DFT results

When BN (cubic, F-43m) is measured, the refractive index is 2.12. When BN (hexagonal layered (hBN), P63/mmc) is measured, the size of the birefringence is 0.9 (single crystal, at 250 nm, optically negative, imaging spectroscopic ellipsometry). When BN (phase not stated) is measured, the electronic permittivity is 4.5. PW91 gives w-BN a lowest zone-center optical phonon frequency (negative if imaginary) of 473.7 cm-1, an orientationally averaged electronic relative permittivity εr,∞ of 4.601, a directionally averaged long-wavelength refractive index of 2.145 and an optical birefringence (extraordinary minus ordinary) of 0.037.
PET-OMat-S (machine-learned potential) gives VHfN₂ (P6̄m2) (under biaxial strain of -1.2% in the (0001) plane) a lowest zone-center optical phonon frequency (negative if imaginary) of 171.8 cm-1.
EAM (force field) predicts that L12 NiAu₃ (at p = 4 GPa) has a lowest zone-center optical phonon frequency (negative if imaginary) of 87.47 cm-1.
MACE-MPA-0 (machine-learned potential) gives Fe₂BiScO₆ (R3) a lowest zone-center optical phonon frequency (negative if imaginary) of 111.0 cm-1.
PET-OMat-S (machine-learned potential) predicts that TlAgSe₂ (R3̄m) has a lowest zone-center optical phonon frequency (negative if imaginary) of 56.73 cm-1.
PET-MAD-S 1.6 (machine-learned potential) gives SnNaP (P6₃mc) a lowest zone-center optical phonon frequency (negative if imaginary) of 49.96 cm-1.
r²SCAN predicts that Cd₂SeTe (R3m) has a lowest zone-center optical phonon frequency (negative if imaginary) of 30.95 cm-1.
GGA-PBE gives Mg2CdPAs (P3m1) (+2.4% biaxial strain in the (0001) plane) a lowest zone-center optical phonon frequency (negative if imaginary) of 100.8 cm-1.
GGA-PBEsol gives a free-standing 2D crystal of Sn₂CO₂ (strained +3% along both in-plane axes) a lowest zone-center optical phonon frequency (negative if imaginary) of 115.3 cm-1.
bond-order (force field) gives wurtzite CdSe (P6₃mc) a lowest zone-center optical phonon frequency (negative if imaginary) of 53.74 cm-1.
MACE-MPA-0 (machine-learned potential) predicts that AlAgCoTi (P4mm) has a lowest zone-center optical phonon frequency (negative if imaginary) of 95.32 cm-1.
PET-OMAD-S (machine-learned potential) predicts that InSc₇N₈ (C2/m) has a lowest zone-center optical phonon frequency (negative if imaginary) of 142.7 cm-1.
PET-OMAD-S (machine-learned potential) predicts that Al₄Sb₃As (P4̄3m) has a lowest zone-center optical phonon frequency (negative if imaginary) of 70.87 cm-1.
GFN1-xTB (tight binding) predicts that hexagonal InN (under biaxial strain of -2.25% in the (101̄0) plane) has a lowest zone-center optical phonon frequency (negative if imaginary) of 65.87 cm-1.
LDA predicts that Zr₂Ag (I4/mmm) (lattice parameters set to CuZr₂ values) has a lowest zone-center optical phonon frequency (negative if imaginary) of 151.6 cm-1.
GGA-PBEsol predicts that NaLiHfMoO6 (R3) has a lowest zone-center optical phonon frequency (negative if imaginary) of 119.4 cm-1 and an orientationally averaged electronic relative permittivity εr,∞ of 5.654.
LDA gives L12 In₃Y a lowest zone-center optical phonon frequency (negative if imaginary) of 97.16 cm-1.
PBE+D4 predicts that Al₂PAs (R3m) has a lowest zone-center optical phonon frequency (negative if imaginary) of 88.58 cm-1.
GGA-PBE gives wurtzite BAs a lowest zone-center optical phonon frequency (negative if imaginary) of 133.8 cm-1.
GGA-PBEsol predicts that NaMgAs (P4/nmm) (-2.25% biaxial strain in the (001) plane) has a lowest zone-center optical phonon frequency (negative if imaginary) of 98.08 cm-1.
r²SCAN gives Al₂GaB₂As₅ (Imm2) (-3% strain along [100], no Poisson relaxation) a lowest zone-center optical phonon frequency (negative if imaginary) of 70.56 cm-1.
PET-MAD-S 1.6 (machine-learned potential) gives InSbTe₂ (I4/mcm) a lowest zone-center optical phonon frequency (negative if imaginary) of -32.67 cm-1.
GGA-PBE gives Zn₃CaO₄ (Amm2) a lowest zone-center optical phonon frequency (negative if imaginary) of 54.38 cm-1.
GGA-PBEsol predicts that Nb₃AsP₂ (Fdd2) has a lowest zone-center optical phonon frequency (negative if imaginary) of 129.4 cm-1.